Calculated properties

| Crystal | Space group | lab value | Functional | Remark | Result |
|---|---|---|---|---|---|
| RaSr2Mn2Si4O14 | C2 | - | r2SCAN+U | - | energy above the convex hull 0.0 meV/atom; density 4.71 g/cc; spin-orbit-corrected formation energy per atom -3.033 eV per atom |
| HoVO4 | I41/a | bulk modulus = 160 GPa (powder, high-pressure XRD in argon) | r2SCAN | 4f levels left out | pressure coefficient of the band gap dE_g/dP 4.6 meV/GPa; calculated hydrostatic deformation potential of the gap (dE_g/dlnV) -0.75 eV; calculated volume deformation potential of the minimum direct band gap -0.75 eV; inverse volume compressibility 163 GPa |
| NaLiUF6 | P42nm | - | r2SCAN+U | - | average partial charge on sodium by Bader partitioning 0.90 e; average partial charge on lithium by Bader partitioning 0.93 e; average partial charge on uranium by Bader partitioning 2.85 e; average partial charge on fluorine by Bader partitioning -0.78 e |
| K<sub>3</sub>InV<sub>2</sub>O<sub>8</sub> | P-3m1, No. 164 | - | r2SCAN with spin–orbit coupling | - | energy separation of the spin-split valence bands 0.00 meV; k-linear spin-splitting coefficient of the valence band 0.00 eV Å; conduction band spin-splitting energy 0.00 meV; SOC-induced spin-splitting parameter α (conduction band) 0.00 eV Å |
| Sc<sub>6</sub>CoSn<sub>2</sub> | P-62m, No. 189 | - | r2SCAN | - | density 4.76 g/cc |
| Sn3Sb | C222 | - | r2SCAN+rVV10 | - | density of electronic states at ε<sub>F</sub> 0.52 per eV per atom |
| Cs<sub>2</sub>Sr<sub>2</sub>NpO<sub>6</sub> | C2/m, No. 12 | - | r2SCAN | - | abs(m<sub>spin</sub>) on Np (SOC) 0.96 Bohr magnetons; total spin moment (SOC included) 0.94 μB per formula unit |
| YRh<sub>4</sub>Zn<sub>3</sub> | P4/mmm, No. 123 | - | r2SCAN | - | Drude plasma energy ħΩ_p 4.80 eV; rms electron group velocity at E<sub>F</sub> 5.40 ×10⁵ m/s; figure of merit ρ<sub>0λ</sub> 11.8 ×10⁻¹⁶ Ω m²; smallest intraband plasma frequency 4.57 eV; ħω_p (max) 4.91 eV; ρλ product along the best axis 11.6 ×10⁻¹⁶ Ω m² |